HSE06@PBE run on trigonal HgZn2Te3(11-20) in P3m1, 4.4 Å thick finished: calculated smallest direct gap = 2.660 eV
HSE06@PBE run on monoclinic WMoS2Se2 in Pm finished: calculated smallest direct gap = 1.916 eV; vs experiment: WMoS2Se2 (alloy, P63/mmc): optical gap 1.74 eV (nanostructure, UV-Vis absorbance)
HSEsol run on tetradymite-type Bi2Te2Se in R-3m finished: calculated smallest direct gap = 0.582 eV; vs experiment: band gap 0.3 eV (kawazulite, rhombohedral tetradymite-type, single crystal, 295 K, infrared reflectance with Kramers-Kronig analysis)
PBE0@PBE run on chalcopyrite AgGaS2(110), 4.1 Å thick finished: calculated smallest direct gap = 4.602 eV; vs experiment: bulk AgGaS2 (chalcopyrite, I-42d): band gap 2.55 eV
HSE03 run on orthorhombic GeSc2SeTe3 in Imm2 finished: calculated smallest direct gap = 0.866 eV
PBE run on monoclinic HfO2 in P21/c finished: calculated smallest direct gap = 4.102 eV; vs experiment: smallest direct gap 5.61 eV (monoclinic, powder, 300 K, diffuse reflectance)
PBE0@PBE run on scheelite-type AgReO4(001), 11.6 Å thick finished: calculated smallest direct gap = 4.689 eV
optB86b-vdW run on 1T-HfS2 in P-3m1, sheet, 2 layers finished: calculated smallest direct gap = 1.994 eV